Simulation summary

Compound  Symmetry  Case  measured  Theory  Volume [Å³/atom]
indium antimonide InSb  -  uniaxial strain ε = +1.2% along [111]  unstrained InSb (F-43m): volume = 33.98 Å³/atom (diffraction)  DFT-PBEsol  34.9
ordered Cd<sub>0.25</sub>Mg<sub>0.25</sub>Zn<sub>0.5</sub>Se<sub>0.5</sub>Te<sub>0.5</sub>  Cmm2  -  -  DFT (r2SCAN)  28.1
PdSn intermetallic  P6<sub>3</sub>/mmc  -  PdSn (Pnma): volume = 18.74 Å³/atom (diffraction)  DFT (r2SCAN)  20.2
antifluorite Li<sub>2</sub>Se  -  -  volume = 18.05 Å³/atom (diffraction)  r2SCAN+D3(BJ)  17.5
α-quartz SiO2  P3221  -  volume = 12.54 Å³/atom (diffraction)  rigid-ion Morse (force field)  12.7
Si<sub>3</sub>As<sub>4</sub>  P31c  -  -  DFT-PBEsol  22.7
ordered In<sub>0.5</sub>Al<sub>0.5</sub>P  P-4m2  uniaxial strain ε = +1% along [001]  -  PET-MAD-S 1.6 (machine-learned potential)  23.0
barium iron tantalum oxide Ba<sub>2</sub>FeTaO<sub>6</sub>  P4/mmm  -  -  PET-OMat-S (machine-learned potential)  13.9
orthorhombic ZnSiN<sub>2</sub>  Pna2<sub>1</sub>  +0.8% isotropic strain within the (010) plane  -  DFT (r2SCAN)  10.4
Al3GaSb2As2  Fmm2  -  -  DFT-PBE  26.8
tungsten phosphide WP<sub>2</sub>  Pa-3  -  WP2 (Cmc21): volume = 14.64 Å³/atom (diffraction)  DFT-PBEsol  16.9
ordered Cd<sub>0.5</sub>Zn<sub>0.5</sub>S<sub>0.5</sub>Se<sub>0.5</sub>  P3m1  +1.5% isotropic strain within the (11-20) plane  -  DFT-PBE  25.4
NiAu  P4/mmm  spins ferromagnetic  -  DFT-PBE  14.4
ferroelectric LiTaO<sub>3</sub>  R3c  uniaxial strain ε = +2% along [11-20]  unstrained LiTaO3 (R3c): volume = 10.56 Å³/atom (diffraction)  PET-MAD-S 1.6 (machine-learned potential)  10.6
hcp Ir  P63/mmc  -1.5% biaxial strain in the (11-20) plane  unstrained Ir (Fm-3m): volume = 14.15 Å³/atom (diffraction)  GFN1-xTB (tight binding)  15.1
zinc-blende AlP  F-43m  -  -  GFN1-xTB (tight binding)  21.5